Simulation summary

compound, symmetry, system, observed, theory, remark, result
KGeAs, No. 156, -, -, SCAN+rVV10, -, average volume per atom 27 Å³ per atom
BaCu2O2, No. 141, +3% shear strain between [100] and [001], -, rigid-ion Morse (force field), -, lowest Γ-point phonon frequency excluding acoustic modes (imaginary reported as negative) -39.43 1/cm
Ti4InC2P, No. 187, -, -, PET-OMat-S (machine-learned potential), -, average volume per atom 14 Å³ per atom
HfNbO4, No. 119, at 12 GPa, -, PBEsol, -, electronic density of states near the Fermi level (within about 0.2 eV) 0.631 states/eV per atom; Drude plasma energy ħω_p averaged over directions 2.869 eV; Drude ħω_p (ab-plane component) 3.231 eV; unscreened plasma frequency along c 1.952 eV; direction-averaged ρλ 16.28 10⁻¹⁶ Ω m²; ρ0λ within the basal plane 14.58 10⁻¹⁶ Ω m²
Sc2AsSe, R-3m, -, -, MACE-MPA-0 (machine-learned potential), -, lowest Γ-point phonon frequency excluding acoustic modes (imaginary reported as negative) 136.1 1/cm
YSc2C2, No. 164, -, -, optPBE-vdW, -, average volume per atom 18 Å³ per atom
CaCuO2, No. 123, "+1.5% uniaxial strain along [110], other dimensions held", -, rMS-RPBEl, -, electronic density of states near the Fermi level (within about 0.2 eV) 0.180 states/eV per atom; average electron speed at the Fermi level 6.715 10⁵ m/s; E_strain 2.156 meV atom⁻¹; uniaxial stress σ (positive in tension) 4.493 GPa
Ti2InN, No. 160, on the lattice of Hf2InN, -, r²SCAN, -, lowest Γ-point phonon frequency excluding acoustic modes (imaginary reported as negative) 62.89 1/cm
ordered Sn0.75Ge0.25Se, No. 8, at 0.5 GPa, -, MS0, -, calculated VBM–CBM gap 0.7 eV
Lu2Al2GaN5, No. 166, -1.2% uniaxial strain along [1-100], -, PBEsol, -, E_strain 1.404 meV atom⁻¹; uniaxial stress σ (positive in tension) -3.629 GPa
LaSc2Ga3, No. 123, -0.8% biaxial strain in the (001) plane, -, r²SCAN, -, average volume per atom 21 Å³ per atom
Mg2Ga2O5, No. 160, -, -, SevenNet-l3i5 (machine-learned potential), -, lowest Γ-point phonon frequency excluding acoustic modes (imaginary reported as negative) 67.16 1/cm
Pb2Sn2SeTe3, No. 160, +1% biaxial strain in the (0001) plane, -, PBEsol0, "doubtful: the cells may differ in a second way, such as a distortion that only some of them made, so their differences needn't come from the stated change", calculated VBM–CBM gap 0.9 eV
CaAg2S2, No. 164, -, -, PET-OMAD-S+D3(BJ) (machine-learned potential), -, G_Hill 30.84 GPa; VRH Young's modulus 81.61 GPa; elastic modulus C11 123.3 GPa; elastic modulus C12 64.21 GPa; elastic modulus C13 54.83 GPa; elastic modulus C33 102.6 GPa
BiGaF6, R-3, +0.5% biaxial strain in the (11-20) plane, -, PET-OMAD-S (machine-learned potential), without LO-TO splitting, highest phonon wavenumber at q = 0 (without LO–TO splitting) 575 1/cm
HfTa2Al4, I4/mmm, -, -, PBEsol, -, enthalpy of formation -0.3 eV atom⁻¹
Ga2Al2BiSb3, No. 5, -, -, r²SCAN, -, average volume per atom 30 Å³ per atom
CaLiYIn, No. 216, on the lattice of CaLiScIn, -, LDA, -, electronic density of states near the Fermi level (within about 0.2 eV) 0.654 states/eV per atom; average electron speed at the Fermi level 3.418 10⁵ m/s
Zr2Rh2AsP, No. 115, -, -, r²SCAN, -, static dielectric constant κ 21
CsNaS, No. 194, -, -, r²SCAN, -, enthalpy of formation -1.2 eV atom⁻¹
KNaMg2Bi2, No. 99, -, -, PBEsol, -, average volume per atom 31 Å³ per atom
Rb2Zn2AsSb, P-6m2, on the lattice of K2Zn2AsSb, -, PBE0, -, calculated VBM–CBM gap 1.2 eV
In4Al3P6As, No. 160, -, -, LDA, -, average volume per atom 23 Å³ per atom
Ga2Al3N5, Imm2, at 5 GPa, "Al0.6Ga0.4N (alloy, wurtzite, P63mc): band gap 4.72 eV (film, 295 K, optical transmission)", PBEsol+D3, -, calculated smallest direct gap 3.334 eV